Simulation summary

formula  space group  system  method  remark  result  experiment
Sn2Ge3Se2Te2S  Cm  -  HSE06  doubtful: it includes the strain energy of another functional's geometry  energy of mixing from Sn2Ge3Se2Te3 and Sn2Ge3Se2S3 in the Cm structure 23.96 meV/atom  -
In3AlP3Bi  #160  -  PET-OMAD-S (machine-learned potential)  -  lowest optical phonon at the zone centre (negative if imaginary) 39.52 cm⁻¹; mean lattice thermal conductivity at 300 K 7.716 W/(m K); lattice thermal conductivity across the c axis at 300 K 6.889 W/(m K); lattice thermal conductivity along the c axis at 300 K 9.371 W/(m K); mean lattice thermal conductivity at 300 K with a single isotope of each element 7.727 W/(m K)  -
beta-YAl3  R-3m  -  rSCAN  doubtful: it includes the strain energy of another functional's geometry  energy of formation -0.5 eV per atom  YAl3 (P63/mmc): formation enthalpy -185.6 kJ/mol (Calvet calorimetry)
HgBeZn2S4  R3m  -  r2SCAN+SOC  doubtful: it includes the strain energy of another functional's geometry  energy of formation -0.8 eV per atom  -
Sn3Se4  #55  -  HSE06  -  theoretical band gap 0.0 eV  -
Al4NP2As  #6  -  mTASK  -  mean electron mass 0.24 electron masses  -
ThTl2F6  #189  -  rSCAN  -  theoretical band gap 4.1 eV  -
CsK2AsO4  #121  at 10 GPa  r2SCAN+D4  -  volume 17 Å³ per atom  -